Simulation summary

We ran PBE on Ti3Co3GeSi2 [P-62m] ([1-100] axis strained by +2%, remaining dimensions unchanged) and found that its near-Fermi-level density of states (DOS, window half-width ≈ 0.2 eV) is 0.791 states/eV per atom, its spin polarization ratio near the Fermi energy is 3.38 %, its largest atomic spin magnetic moment is 0.135 μB, its strain energy per atom is 4.443 meV per atom and its applied uniaxial stress (σ > 0 for tension) is 5.337 GPa.

When CaZn2 [Imma] is calculated with PBEsol, the near-Fermi-level density of states (DOS, window half-width ≈ 0.2 eV) is 0.525 states/eV per atom and the melting point is 971.9 K. As measured, it has a melting point of 977 K.

We ran PBEsol on Cu [Fd-3m] and found that its near-Fermi-level density of states (DOS, window half-width ≈ 0.2 eV) is 0.328 states/eV per atom.

We ran r²SCAN on CuZnCl4 [P-4m2] and found that its near-Fermi-level density of states (DOS, window half-width ≈ 0.2 eV) is 0.448 states/eV per atom, its spin polarization ratio near the Fermi energy is -94.40 % and its largest atomic spin magnetic moment is 0.544 μB.